Simulation summary

2H-molybdenum diselenide, geometry: r2SCAN-rVV10 | G0W0 and the Wannier-Mott model, for the lowest exciton, which may be dark or indirect (remark: estimated for the indirect exciton, with the direct one at 1.72 eV, and with the binding by the Wannier–Mott model) | calculated optical band gap: 1.24 eV; vs measured: band gap 1.2 eV (single crystal, optical absorption)